Y2HfN (Immm)
functional: r²SCAN
average volume per atom: 22.1 A^3/atom

Zn3Se2Te (C222)
functional: r²SCAN
electron effective mass: 0.12 m0

LiSnP (P3m1)
functional: HSE06
theoretical Eg: 0.72 eV

TaMo5 (P2/m)
functional: CHGNet 0.3.0 (machine-learned potential)
remark: without LO-TO splitting
highest phonon wavenumber at q = 0 (without LO–TO splitting): 159 1/cm

CaBiS2Br (C2/m), biaxial ε∥ = +3%, (010) plane
functional: r²SCAN
lattice constant a: 13.83 Å
cell parameter along the b axis: 4.013 Å
unit-cell parameter c: 10.43 Å
crystal density: 4.510 g/cc
mean distance to the closest neighbouring atom: 2.718 Å
minimum first-shell distance around Br: 2.863 Å

CaY3Au4Li4 (Cm)
functional: r²SCAN
crystal density: 7.446 g/cc
mean distance to the closest neighbouring atom: 2.738 Å
lattice constant a: 8.773 Å
cell parameter along the b axis: 7.447 Å
unit-cell parameter c: 8.780 Å
β angle of the conventional unit cell: 119.2 °

Ga2SiSe (I-42d), biaxial ε∥ = +0.5%, (100) plane
functional: PBEsol+D3
E(ε) − E(0): 0.326 meV/atom
mean biaxial stress (tension positive): 0.445 GPa

GaAl3N3P (P3m1)
functional: BEEF-vdW
average volume per atom: 13.9 A^3/atom

NbRh5 (Cmmm), biaxial ε∥ = -2.4%, (001) plane
functional: MS1
density of states N(E) averaged over approximately EF ± 0.2 eV: 0.672 states/eV per atom

CsRb2InBrCl3 (Pm)
functional: r²SCAN
formation energy from the elements: -1.85 eV/atom

LiAlI4 (lithium tetraiodoaluminate) (I-4)
functional: HSE06
bulk modulus B0: 4 GPa

WZrGe2 (P-6m2)
functional: r²SCAN+SOC
remark: doubtful
density of states N(E) averaged over approximately EF ± 0.2 eV: 0.510 states/eV per atom

LuPd2Sn (Fm-3m), strained +1.5% in shear between [001] and [110]
functional: r²SCAN+SOC
density of states N(E) averaged over approximately EF ± 0.2 eV: 0.410 states/eV per atom
average vF: 6.016 10⁵ m/s
E(ε) − E(0): 0.497 meV/atom
shear component of the stress tensor: 0.601 GPa

ordered PbS0.25Se0.5Te0.25 (Cmmm)
functional: SevenNet-0 (machine-learned potential)
bulk modulus B0: 42 GPa

ordered In0.5Ga0.25Al0.25As (I-4)
functional: PET-MAD-S 1.6 (machine-learned potential)
isotropic average of the lattice thermal conductivity tensor at 300 K: 16.46 W m⁻¹ K⁻¹
κ_lat ⊥ c at 300 K: 17.14 W m⁻¹ K⁻¹
c-axis lattice thermal conductivity at 300 K: 15.11 W m⁻¹ K⁻¹
mean κ_lat of the monoisotopic crystal at T = 300 K: 16.53 W m⁻¹ K⁻¹

ordered Hf0.25Ti0.75Zn (I4/mmm)
functional: LDA
density of states N(E) averaged over approximately EF ± 0.4 eV: 0.954 states/eV per atom

tetragonal yttrium niobate
functional: LDA
average volume per atom: 11.8 A^3/atom
measured: YNbO4 (C2/c): volume 12.22 Å³/atom (diffraction)

Ba2MgCaSe4 (P2/m)
functional: r²SCAN
lattice constant a: 7.568 Å
cell parameter along the b axis: 4.362 Å
unit-cell parameter c: 7.606 Å
crystal density: 4.593 g/cc
mean distance to the closest neighbouring atom: 3.008 Å
β angle of the conventional unit cell: 109.4 °

CaCu2 (Imma)
functional: SG4
theoretical Eg: 0.00 eV

HfSnSe4 (Cm)
functional: GLLB-SC
theoretical Eg: 1.13 eV

BiSeO (I4/mmm)
functional: PBEsol
theoretical Eg: 0.28 eV

GeTiO3 (R-3)
functional: DD-r²SCANH
theoretical direct gap Eg,dir: 2.742 eV

Li3AuSe2 (R-3c)
functional: ωB97X
theoretical direct gap Eg,dir: 7.574 eV

Mg3ZrSc2Pd6 (Immm)
functional: PET-OMAD-S (machine-learned potential)
formation energy from the elements: -0.79 eV/atom